In<sub>4</sub>Te<sub>3</sub> (indium telluride) [#58] was studied in HSEsol, where its cell volume per atom equals 31.3 Å3/atom. In the lab, In4Te3 (Pnnm) shows a volume of 31.62 Å³/atom (diffraction).